{"compound": "B4 Cr3", "space_group": "Immm, no. 71", "system": "biaxially strained by +1% in the (001) plane", "method": "PET-MAD-S 1.6 (machine-learned potential)", "strain energy Es [meV/atom]": 2.809, "⟨σ∥⟩ (tension positive) [GPa]": 5.720}
{"compound": "WC-type MoN", "space_group": "P-6m2", "method": "DFT (PBEsol)", "atomic volume [A^3/atom]": 9.9, "experiment": "MoN (P63mc): volume = 10.01 Å³/atom (diffraction)"}
{"compound": "Ge1 Sb4 Se8 Sn1", "space_group": "Cm, no. 8", "method": "HSE06@PBE", "theoretical energy band gap [eV]": 0.38}
{"compound": "Hf1 Nb1 O6 Pb2", "space_group": "P4/mmm, no. 123", "method": "DFT (PBE)", "density of states within about 0.2 eV of the Fermi energy [states/eV per atom]": 0.367}
{"compound": "Nb1 Se2 Ta2 Te4", "space_group": "Cm, no. 8", "system": "+1.5% axial strain along [001] at fixed cross-section", "method": "PBE+D3(BJ)", "mean NN distance [angstrom]": 2.645, "distance from niobium to the closest atom in its first coordination shell [angstrom]": 2.557, "distance from Nb to its farthest first-shell neighbor [angstrom]": 3.181}
{"compound": "I1 In1 Te1", "space_group": "P2₁/c, no. 14", "method": "GLLB-SC", "effective mass of electrons [m_0]": 1.29}
{"compound": "WO3", "space_group": "Pm-3m", "system": "-0.5% uniaxial strain along [110]", "method": "PET-OMAD-S (machine-learned potential)", "atomic volume [A^3/atom]": 13.8, "experiment": "unstrained WO3 (P21/c): volume = 13.22 Å³/atom (diffraction)"}
{"compound": "Ge1 Mo1 Si1", "space_group": "I4mm, no. 107", "system": "biaxially strained by +1.5% in the (001) plane", "method": "PET-OMAD-S (machine-learned potential)", "atomic volume [A^3/atom]": 14.4}
{"compound": "Ga1 In1 O6 Sc2", "space_group": "R3, no. 146", "system": "uniaxial strain ∥ [11̄00]: +1.5%", "method": "DFT-LDA", "effective mass of electrons [m_0]": 0.43}
{"compound": "Ga2 Se1 Te3 Tl2", "space_group": "Fmm2, no. 42", "system": "uniaxial strain ∥ [100]: -1.5%", "method": "MACE-MPA-0 (machine-learned potential)", "atomic volume [A^3/atom]": 31.4}
{"compound": "S5 Se3 W4", "space_group": "Cm, no. 8", "method": "PBE+D3(BJ)", "distance from tungsten to the closest atom in its first coordination shell [angstrom]": 2.406, "distance from W to its farthest first-shell neighbor [angstrom]": 2.538}
{"compound": "K1 La1 O6 Sn2", "space_group": "P4/mmm, no. 123", "method": "PBEsol+U", "remark": "without LO-TO splitting", "highest optical phonon frequency at Γ [cm-1]": 732}